Simulation summary

Within PBE+D4, ordered In0.2Ga0.2Al0.6P [Imm2] (+2.4% biaxial strain in the (010) plane, other dimensions held) is found to have a theoretical bandgap energy of 1.37 eV.
Within PBEsol, BaMgSe2 (barium magnesium selenide) [R-3m] (at 2 GPa) is found to have a theoretical bandgap energy of 1.47 eV.
Within PBE+SOC, rhombohedral barium titanate [R3m] is found to have a theoretical bandgap energy of 2.47 eV. In the lab, BaTiO3 (P4mm) shows a band gap of 3.2 eV (undoped).
ordered In0.2Ga0.4Al0.4P [R3m] (+3% biaxial strain in the (11-20) plane, other dimensions held) was studied in SCAN, where its theoretical bandgap energy equals 1.18 eV.
Within r2SCAN, YSc2N3 (yttrium scandium nitride) [P-3m1] is found to have a theoretical bandgap energy of 0.37 eV.
Within PBE0@PBE, Sr2BiNbO6 (strontium bismuth niobium oxide) [Pmm2] (on the lattice of Ba2BiNbO6) is found to have a theoretical bandgap energy of 3.53 eV.
Ti7NiSi8 [Cm] (+1.6% biaxial strain in the (100) plane, other dimensions held) was studied in PBEsol, where its theoretical bandgap energy equals 0.00 eV.
Within PBE, tungsten dioxide [P4_2/mnm] (on the lattice of CrO2) is found to have a theoretical bandgap energy of 0.00 eV.
Within GW (G₀W₀@PBE), rock-salt BaSe [Fm-3m] (+1.5% biaxial strain in the (001) plane, other dimensions held) is found to have a theoretical bandgap energy of 3.07 eV. As measured, unstrained BaSe (NaCl type, Fm-3m) has a band gap of 3.42 eV (single crystal, 2 K, indirect, X conduction band to Γ valence band).
Within r²SCAN+rVV10, W2MoNbSe8 [P3m1] (at 4 GPa) is found to have a theoretical bandgap energy of 0.00 eV.
Within SCAN, Nb2AsP [Imm2] (+1% biaxial strain in the (001) plane) is found to have a theoretical bandgap energy of 0.00 eV.
Within HSE06@PBE, yttrium tantalate [P2_1] (+2.4% biaxial strain in the (001) plane) is found to have a theoretical bandgap energy of 4.91 eV. When YTaO4 (phase not stated) is measured, the optical gap is 5.1 eV (undoped, absorption and luminescence spectra).
AuCu3-type ScIn3 was studied in optB86b-vdW, where its theoretical bandgap energy equals 0.00 eV.
WMo3S6Se2 [Pm] (-1% uniaxial strain along [010]) was studied in PBE+D3(BJ), where its theoretical bandgap energy equals 0.74 eV.
Within HSE06, cubic hafnium oxide is found to have a theoretical bandgap energy of 5.35 eV. Experiment gives HfO2 (phase not stated) a band gap of 5.8 eV (approximate).
Within PBE, the La-Y-Pt-Ga compound LaYPt4Ga4 [P4mm] (at 4 GPa) is found to have a theoretical bandgap energy of 0.00 eV.
ordered Hf0.5Ti0.5S2 [P2/m] was studied in PBE (remark: doubtful: the gap is so narrow that the bands may be crossed or inverted), where its theoretical bandgap energy equals 0.09 eV.
ZrVC2 (zirconium vanadium carbide) [R-3m] (-3.6% uniaxial strain along [11-20], other dimensions held) was studied in r2SCAN, where its theoretical bandgap energy equals 0.00 eV.
RbLi6BiO6 (rubidium lithium bismuth oxide) [R-3m] (on the lattice of KLi6BiO6) was studied in PBE0@PBE, where its theoretical bandgap energy equals 3.77 eV.
Within HSE06@PBE, MgBeTe4 (magnesium beryllium telluride) [P2_1/c] is found to have a theoretical bandgap energy of 1.04 eV.
sodium niobate [Amm2] was studied in GW (G₀W₀@PBE), where its theoretical bandgap energy equals 3.60 eV. Measurements on NaNbO3 (Pbcm) find a band gap of 3.4 eV (photoconductivity).
Within PBEsol, lithium indium oxide [R-3m] is found to have a theoretical bandgap energy of 1.86 eV. Experiment gives LiInO2 (tetragonal, I41/amd) a band gap of 4.0 eV (powder, UV-vis diffuse reflectance).
Within HSE06@PBE, a nanosheet of InBiSb4Se6Te3 (+2.4% biaxial strain in its plane) is found to have a theoretical bandgap energy of 1.01 eV.
InGaS3 (indium gallium sulfide) [R-3] was studied in PBEsol, where its theoretical bandgap energy equals 0.15 eV. As measured, InGaS3 (P61) has a band gap of 2.73 eV (imaging spectroscopic ellipsometry).
ordered LiTa0.5Nb0.5O3 [R-3] (+2.4% biaxial strain in the (0001) plane, other dimensions held) was studied in PBEsol0, where its theoretical bandgap energy equals 4.83 eV.
ordered Cd0.5Zn0.5Se0.5Te0.5 [P3m1] (+0.8% uniaxial strain along [11-20]) was studied in r²SCAN+D3(BJ), where its theoretical bandgap energy equals 1.24 eV.
Within PBEsol, ordered Sn0.5Si0.125Ge0.375N [P1] (on the lattice of Zn4SiGe3N8) is found to have a theoretical bandgap energy of 0.39 eV.
Within LDA, EuSrO2 [P2/m] is found to have a theoretical bandgap energy of 0.00 eV.
ordered Cd0.125Zn0.875O [Amm2] was studied in HSE06, where its theoretical bandgap energy equals 2.11 eV.
Within TPSS, PbSnTe2 (lead tin telluride) [P4/mmm] is found to have a theoretical bandgap energy of 0.16 eV.
Within PBE0@PBE, Janus SnSSe [P3m1] (at 0.5 GPa) is found to have a theoretical bandgap energy of 2.05 eV. In experiments on SnSSe (alloy, P-3m1), the band gap is 1.59 eV (nanostructure, diffuse reflectance).
Within PBE, the Lu-V-Hg compound LuVHg [Fmm2] (-3% biaxial strain in the (010) plane, other dimensions held) is found to have a theoretical bandgap energy of 0.00 eV.